Simulation summary

We ran r2SCAN+U shifted to the HSE06 gap on TlBi₂NiO₆ (R3, No. 146) and found that its refractive index n (λ → ∞) is 2.79, its ε_∞ is 7.79, its real part of the complex refractive index at 589 nm is 2.84, its Δn (long-wavelength limit) is 0.119, its Δn at 589 nm is 0.569 and its lowest photon energy with direct absorption coefficient α_dir ≥ 1 μm⁻¹ is 1.18 eV.
When CaS2O3·6H2O (P-1) is calculated with r2SCAN+rVV10 shifted to the HSE06 gap, the refractive index n (λ → ∞) is 1.63, the ε_∞ is 2.64, the real part of the complex refractive index at 589 nm is 1.64, the Δn (long-wavelength limit) is 0.075, the Δn at 589 nm is 0.083 and the Abbe number (ν_d) is 50. Experimentally, it has a refractive index of 1.56 (triclinic, at 589 nm).
When Zr₆CCl₁₄ (Cmce, No. 64) is calculated with r2SCAN shifted to the HSE06 gap, the refractive index n (λ → ∞) is 2.43, the ε_∞ is 5.90, the real part of the complex refractive index at 589 nm is 3.17, the Δn (long-wavelength limit) is 0.064, the Δn at 589 nm is 0.444 and the lowest photon energy with direct absorption coefficient α_dir ≥ 1 μm⁻¹ is 1.99 eV.
When C₆H₈Cu₂Mo₃N₆O₁₀ (P1̄, No. 2) is calculated with r2SCAN+rVV10 shifted to the HSE06 gap, the refractive index n (λ → ∞) is 2.03, the ε_∞ is 4.13, the real part of the complex refractive index at 589 nm is 2.15, the Δn (long-wavelength limit) is 0.211, the Δn at 589 nm is 0.281 and the lowest photon energy with direct absorption coefficient α_dir ≥ 1 μm⁻¹ is 2.71 eV.
When Pr₃RuO₇ (Amm2, No. 38) is calculated with r2SCAN shifted to the HSE06 gap, the refractive index n (λ → ∞) is 2.27, the ε_∞ is 5.17, the real part of the complex refractive index at 589 nm is 2.42, the Δn (long-wavelength limit) is 0.043, the Δn at 589 nm is 0.048 and the lowest photon energy with direct absorption coefficient α_dir ≥ 1 μm⁻¹ is 2.68 eV.
We ran r2SCAN+rVV10 shifted to the HSE06 gap on BaCaSnSb₂ (Cmc2₁, No. 36) and found that its refractive index n (λ → ∞) is 4.55, its ε_∞ is 20.7, its real part of the complex refractive index at 589 nm is 3.88, its Δn (long-wavelength limit) is 1.675, its Δn at 589 nm is 1.829 and its lowest photon energy with direct absorption coefficient α_dir ≥ 1 μm⁻¹ is 0.35 eV.
We ran r2SCAN shifted to the HSE06 gap on AlPO4 (P6222) and found that its refractive index n (λ → ∞) is 1.47, its ε_∞ is 2.17, its real part of the complex refractive index at 589 nm is 1.48, its Δn (long-wavelength limit) is 0.000, its Δn at 589 nm is 0.000 and its Abbe number (ν_d) is 90. Measurements on AlPO4 (P3221) find an electronic permittivity of 2.35 (along c, optical value quoted from Weber's handbook). Measurements on AlPO4 (berlinite, P3121) find a refractive index of 1.524 (mean of ordinary and extraordinary indices, wavelength not clearly stated).
When caesium tellurate (Pnma, No. 62) is calculated with r2SCAN shifted to the HSE06 gap, the refractive index n (λ → ∞) is 1.67, the ε_∞ is 2.79, the real part of the complex refractive index at 589 nm is 1.70, the Δn (long-wavelength limit) is 0.021, the Δn at 589 nm is 0.023 and the Abbe number (ν_d) is 39.
We ran r2SCAN shifted to the HSE06 gap on Zn2GaO2N (Cmc21) and found that its refractive index n (λ → ∞) is 2.05, its ε_∞ is 4.20, its real part of the complex refractive index at 589 nm is 2.15, its Δn (long-wavelength limit) is 0.023, its Δn at 589 nm is 0.030 and its lowest photon energy with direct absorption coefficient α_dir ≥ 1 μm⁻¹ is 2.67 eV.
When Te₂Se (Pnnm, No. 58) is calculated with r2SCAN+rVV10 shifted to the HSE06 gap, the refractive index n (λ → ∞) is 4.65, the ε_∞ is 21.6, the real part of the complex refractive index at 589 nm is 3.82, the Δn (long-wavelength limit) is 1.965, the Δn at 589 nm is 1.135 and the lowest photon energy with direct absorption coefficient α_dir ≥ 1 μm⁻¹ is 1.07 eV.
When BaSrCa2Cl8 (P2/m) is calculated with r2SCAN+rVV10 shifted to the HSE06 gap, the refractive index n (λ → ∞) is 1.65, the ε_∞ is 2.72, the real part of the complex refractive index at 589 nm is 1.67, the Δn (long-wavelength limit) is 0.028, the Δn at 589 nm is 0.030 and the Abbe number (ν_d) is 46.
When ZnFeO₃ (P1̄, No. 2) is calculated with r2SCAN+U shifted to the HSE06 gap, the refractive index n (λ → ∞) is 2.75, the ε_∞ is 7.56, the real part of the complex refractive index at 589 nm is 3.72, the Δn (long-wavelength limit) is 0.757, the Δn at 589 nm is 1.397 and the lowest photon energy with direct absorption coefficient α_dir ≥ 1 μm⁻¹ is 2.08 eV.
We ran r2SCAN+U+rVV10 shifted to the HSE06 gap on V₃SeI₇ (P1, No. 1) and found that its refractive index n (λ → ∞) is 2.65, its ε_∞ is 7.02, its real part of the complex refractive index at 589 nm is 2.41, its Δn (long-wavelength limit) is 0.381, its Δn at 589 nm is 0.379 and its lowest photon energy with direct absorption coefficient α_dir ≥ 1 μm⁻¹ is 1.45 eV.
When Ca₃SF₃ (R3̄, No. 148) is calculated with r2SCAN shifted to the HSE06 gap, the refractive index n (λ → ∞) is 2.03, the ε_∞ is 4.12, the real part of the complex refractive index at 589 nm is 2.70, the Δn (long-wavelength limit) is 0.048, the Δn at 589 nm is 0.550 and the lowest photon energy with direct absorption coefficient α_dir ≥ 1 μm⁻¹ is 2.18 eV.
When Cu₂MnSnTe₄ (I4̄2m, No. 121) is calculated with r2SCAN+rVV10 shifted to the HSE06 gap, the refractive index n (λ → ∞) is 3.41, the ε_∞ is 11.6, the real part of the complex refractive index at 589 nm is 3.11, the Δn (long-wavelength limit) is 0.182, the Δn at 589 nm is 0.293 and the lowest photon energy with direct absorption coefficient α_dir ≥ 1 μm⁻¹ is 0.85 eV.
We ran r2SCAN+rVV10 shifted to the HSE06 gap on Hg2TcCl8 (C2/m) and found that its refractive index n (λ → ∞) is 2.08, its ε_∞ is 4.33, its real part of the complex refractive index at 589 nm is 2.21, its Δn (long-wavelength limit) is 0.104, its Δn at 589 nm is 0.143 and its lowest photon energy with direct absorption coefficient α_dir ≥ 1 μm⁻¹ is 2.63 eV.
We ran r2SCAN shifted to the HSE06 gap on LiThPdIn (F-43m) and found that its refractive index n (λ → ∞) is 5.58, its ε_∞ is 31.2, its real part of the complex refractive index at 589 nm is 3.39, its lowest photon energy with direct absorption coefficient α_dir ≥ 1 μm⁻¹ is 0.53 eV, its calculated blueshift of the absorption onset from the bandgap is 0.06 eV and its lowest photon energy with direct absorption coefficient α_dir ≥ 10 μm⁻¹ is 0.89 eV.
We ran r2SCAN+U shifted to the HSE06 gap on Cs₂Co(SO₄)₂·6H₂O Tutton's salt and found that its refractive index n (λ → ∞) is 1.53, its ε_∞ is 2.34, its real part of the complex refractive index at 589 nm is 1.54, its Δn (long-wavelength limit) is 0.011, its Δn at 589 nm is 0.011 and its Abbe number (ν_d) is 77. Experiment gives it a refractive index of 1.5061 (single crystal, at 656 nm, middle principal value) and a size of the birefringence of 0.0075 (monoclinic Tutton's salt, single crystal, at 589 nm).
We ran r2SCAN shifted to the HSE06 gap on Tl₃AcAs₂O₆ (P3̄m1, No. 164) and found that its refractive index n (λ → ∞) is 2.15, its ε_∞ is 4.62, its real part of the complex refractive index at 589 nm is 2.24, its Δn (long-wavelength limit) is 0.049, its Δn at 589 nm is 0.078 and its Abbe number (ν_d) is 17.
When RbSrInO₃ (Cmcm, No. 63) is calculated with r2SCAN shifted to the HSE06 gap, the refractive index n (λ → ∞) is 1.79, the ε_∞ is 3.21, the real part of the complex refractive index at 589 nm is 1.83, the Δn (long-wavelength limit) is 0.021, the Δn at 589 nm is 0.022 and the Abbe number (ν_d) is 27.
When AgTa₂F₁₁ (Ibam, No. 72) is calculated with r2SCAN shifted to the HSE06 gap, the refractive index n (λ → ∞) is 1.55, the ε_∞ is 2.41, the real part of the complex refractive index at 589 nm is 1.57, the Δn (long-wavelength limit) is 0.053, the Δn at 589 nm is 0.059 and the Abbe number (ν_d) is 49.
When Na₄AgF₅ (Immm, No. 71) is calculated with r2SCAN shifted to the HSE06 gap, the refractive index n (λ → ∞) is 1.44, the ε_∞ is 2.09, the real part of the complex refractive index at 589 nm is 1.46, the Δn (long-wavelength limit) is 0.021, the Δn at 589 nm is 0.026 and the Abbe number (ν_d) is 55.
When C₂₂H₂₄CuN₄O₄ (P1̄, No. 2) is calculated with r2SCAN+rVV10 shifted to the HSE06 gap, the refractive index n (λ → ∞) is 1.71, the ε_∞ is 2.91, the real part of the complex refractive index at 589 nm is 1.74, the Δn (long-wavelength limit) is 0.284, the Δn at 589 nm is 0.310 and the Abbe number (ν_d) is 32.
When Na₂SmTbSe₄ (P2/m, No. 10) is calculated with r2SCAN+rVV10 shifted to the HSE06 gap, the refractive index n (λ → ∞) is 2.39, the ε_∞ is 5.71, the real part of the complex refractive index at 589 nm is 2.56, the Δn (long-wavelength limit) is 0.138, the Δn at 589 nm is 0.190 and the lowest photon energy with direct absorption coefficient α_dir ≥ 1 μm⁻¹ is 3.39 eV.